Within PET-OMat-S (machine-learned potential), rhombohedral Ga₅PAs₄ in R3m (+1% biaxial strain in the (0001) plane) is found to have a volume of 23.6 Å³ per atom.
Within LDA, monoclinic MoIrSe₂Te₂ in P2/m is found to have a magnetic moment of 0.08 μB per atom.
trigonal Hf₂SSeTe₂ in P3m1 (P3m1 order with 30% unlike pairs) was studied in optB88-vdW, where its density of states within about 0.4 eV of the Fermi level equals 0.227 states/eV per atom.
tetragonal Ta₂O₅ in I4/mmm (at 4 GPa) was studied in HSE06@PBE, where its computed smallest direct gap equals 3.536 eV. In the lab, Ta2O5 (Amm2) at ambient pressure shows a band gap of 4.0 eV (powder, diffuse reflectance).
Within PBE, rhombohedral GeSi₃C in R3m (+2.4% biaxial strain in the (0001) plane) is found to have a density of states within about 0.2 eV of the Fermi level of 0.068 states/eV per atom, an energy relative to the unstrained cell of 10.97 meV/atom and a mean in-plane stress, positive in tension of 4.377 GPa.
Within PET-OMAD-S+D3(BJ) (machine-learned potential), B1 NaI (-0.5% biaxial strain in the (111) plane) is found to have a volume of 30.4 Å³ per atom. In the lab, unstrained NaI (Fm-3m) shows a volume of 33.90 Å³/atom (diffraction).
Within PBE, cubic NiSe in Fm3̄m is found to have a density of states within about 0.2 eV of the Fermi level of 0.717 states/eV per atom and a mean Fermi velocity of 7.109 10⁵ m/s.
Within PET-MAD-S 1.6+D3(BJ) (machine-learned potential), tetragonal CaSe₂ in I4/mmm (+3% uniaxial strain along [001]) (remark: without LO-TO splitting) is found to have a highest zone-center phonon of 246 cm⁻¹.
tetragonal LiGaO₂ in I4₁/amd was studied in MACE-MPA-0+D3(BJ) (machine-learned potential), where its formation energy equals -2.19 eV per atom.
Within PBEsol, cubic LaPt₄In in F4̄3m is found to have a volume of 18.5 Å³ per atom.
cubic LiTiPt₂ in Fm3̄m was studied in PBEsol, where its density of states within about 0.2 eV of the Fermi level equals 0.651 states/eV per atom and its mean Fermi velocity equals 4.931 10⁵ m/s.
trigonal MnRu₂Co in P3m1 was studied in PBE, where its magnetic moment equals 0.13 μB per atom.